Simulation summary

According to r2SCAN+rVV10, BaCaZn [P4/nmm] has a net moment of 0.0 μB per atom.
At the r2SCAN level, MnCN<sub>2</sub> [R-3m] shows a net moment of 0.0 μB per atom.
At the r2SCAN+rVV10 level, CrS<sub>2</sub> [R3m] shows a net moment of 0.0 μB per atom.
At the r2SCAN+U level, CaFe<sub>4</sub>O<sub>6</sub> [Cmcm] shows a net moment of 0.0 μB per atom.
Experiment gives Mn2CoGa (F-43m) a net moment of 0.512 μB/atom (at 2 K, by magnetometry, on a single crystal). At the r2SCAN level, Mn<sub>2</sub>CoGa [Imm2] shows a net moment of 0.0 μB per atom.
According to r2SCAN+rVV10, CaCoSn [P4/nmm] has a net moment of 0.0 μB per atom.
At the r2SCAN+rVV10 level, MnPS3 [P-31m] shows a net moment of 0.0 μB per atom.
At the r2SCAN+U level, CaTi<sub>2</sub>O<sub>4</sub> [Cmcm] shows a net moment of 0.0 μB per atom.
At the r2SCAN+U level, Mn<sub>3</sub>O<sub>5</sub> [P-1] shows a net moment of 1.4 μB per atom.
At the r2SCAN+rVV10 level, Sr<sub>2</sub>NiPt [R3m] shows a net moment of 0.0 μB per atom.
At the r2SCAN level, NiRhBO5 [Cc] shows a net moment of 0.0 μB per atom.
At the r2SCAN level, CrN [Cmcm] shows a net moment of 0.0 μB per atom.
Experiment gives Pd2MnGe (Fm-3m) a saturation moment per atom of 0.8 μB (L2_1, additional phase present). According to r2SCAN, Heusler Pd<sub>2</sub>MnGe has a net moment of 1.1 μB per atom.
According to r2SCAN, Ni<sub>2</sub>Co<sub>3</sub>O<sub>8</sub> [C2/m] has a net moment of 0.0 μB per atom.
According to r2SCAN, V<sub>2</sub>P<sub>5</sub>O<sub>16</sub> [P2/c] has a net moment of 0.1 μB per atom.
According to r2SCAN, Gd<sub>2</sub>Mo<sub>3</sub>O<sub>12</sub> [C2/c] has a net moment of 0.8 μB per atom.